Calculated properties

MoCuZn (P4mm) by DFT-PBEsol => enthalpy of formation 0.11 eV atom⁻¹
MgCd4S5 (I-4) by DFT-PBEsol => ε(0) 9.0
ordered ScTaSn₀.₇₅Ge₀.₂₅ (I4mm) by DFT-PBEsol => enthalpy of formation -0.46 eV atom⁻¹
r-BN, -1% uniaxial strain along [11-20] by sX-LDA => computed direct band gap 5.900 eV; vs experiment: BN (hexagonal (layered), P63/mmc): smallest direct gap 6.42 eV (film, 300 K, photocurrent excitation spectroscopy)
LiNi₂P₂ (Fmmm) by SOGGA11 => density of electronic states g(E) within roughly 0.4 eV on either side of the Fermi level 0.559 states/eV per atom
Hf₂ZrSnSe₈ (C2/m) by rev-vdW-DF2 => density of electronic states g(E) within roughly 0.4 eV on either side of the Fermi level 0.219 states/eV per atom
Na₂LaO₆I (R3̄), +1% biaxial strain in the (11-20) plane by r²SCAN+rVV10 => V/N 13.9 A^3/atom
W₃Al₅ (Pmmm) by LDA+SOC => density of electronic states g(E) within roughly 0.2 eV on either side of the Fermi level 0.498 states/eV per atom
NbZrW (Imma) by DFT-r2SCAN => enthalpy of formation 0.33 eV atom⁻¹
ZrSb₂O₆F₂ (P3̄m1) by SevenNet-0+D3(BJ) (machine-learned potential) => enthalpy of formation -1.94 eV atom⁻¹
BaSrMg (F-43m) by rev-vdW-DF2 => V/N 51.0 A^3/atom
RuAl7 (P4/mmm) by PBEsol+DMFT => maximum long-time d-shell magnetic moment in the paramagnetic phase 0.082 Bohr magnetons, highest instantaneous on-site magnetic moment of the d electrons 1.396 Bohr magnetons, quasiparticle mass enhancement factor m*/m_b 1.040